Simulation summary

formula, symmetry, case, theory, remark, result, lab value
ordered GaP0.6As0.4, R3m, -1.2% equibiaxial strain in (0001), GGA-PBE, -, a 3.912 Å; length of lattice vector c 48.76 Å; density 4.558 g/cc; average nearest-neighbor distance 2.394 Å; minimum distance from P to its nearest neighbors 2.381 Å; longest P bond length in the first coordination shell 2.392 Å, -
ordered Hf0.75Ti0.25N, Pm-3m, -, GGA-PBEsol, -, average DOS within approximately ±0.2 eV of the Fermi level 0.377 states/eV per atom, -
ordered W0.5Mo0.5N, Pmm2, -, LDA (VWN), -, average DOS within approximately ±0.2 eV of the Fermi level 0.507 states/eV per atom; mean carrier speed at the Fermi energy 5.620 10⁵ m/s, -
ordered TiS0.5SeTe0.5, P3m1, +3% equibiaxial strain in (0001), rev-vdW-DF2, -, cell volume per atom 23.4 Å3/atom, -
VCoNiSi3, R3m, -, r²SCAN, -, formation enthalpy -0.43 eV per atom, -
InGa2P3, I-4m2, -, GGA-PBEsol, -, density 4.416 g/cc; average nearest-neighbor distance 2.394 Å; a 3.940 Å; length of lattice vector c 16.82 Å; mean P-site bond distance (CN = 4) 2.419 Å, -
ordered Ga0.5Al0.5BN2, Cm, -, HSE06@PBE, -, computed VBM–CBM gap 5.45 eV, -
Cd6S3SeTe2, P3m1, -, AM05, doubtful: it includes the strain energy of another functional's geometry, formation enthalpy -0.47 eV per atom, -
B5NP2As2, R3m, -, GGA-PBE, -, cell volume per atom 11.5 Å3/atom, -
B2 AuZn, Pm-3m, under 12 GPa pressure, PET-OMat-S (machine-learned potential), -, cell volume per atom 14.8 Å3/atom, AuZn (Pm-3m) at ambient pressure: volume = 15.58 Å³/atom (diffraction)
B2NP, P-6m2, -, rev-vdW-DF2, -, formation enthalpy 0.12 eV per atom, -
InBNP, P3m1, -, r²SCAN, -, cell volume per atom 13.9 Å3/atom, -
ordered InTe0.25Se0.25S0.5, P3m1, -, PBE+D3, -, formation enthalpy -0.53 eV per atom, -
HgRuAs2, R3m, lattice fixed to that of PbRuAs2, GGA-PBE, -, average DOS within approximately ±0.2 eV of the Fermi level 0.856 states/eV per atom; mean carrier speed at the Fermi energy 3.428 10⁵ m/s, -
Bi2S3, R-3m, -, GW (G0W0@PBEsol), -, computed VBM–CBM gap 0.89 eV, "Bi2S3 (orthorhombic, Pnma): band gap = 1.25 eV"
HfZr2O6, I4/mmm, at 6 GPa, PET-OMAD-S (machine-learned potential), -, cell volume per atom 10.5 Å3/atom, -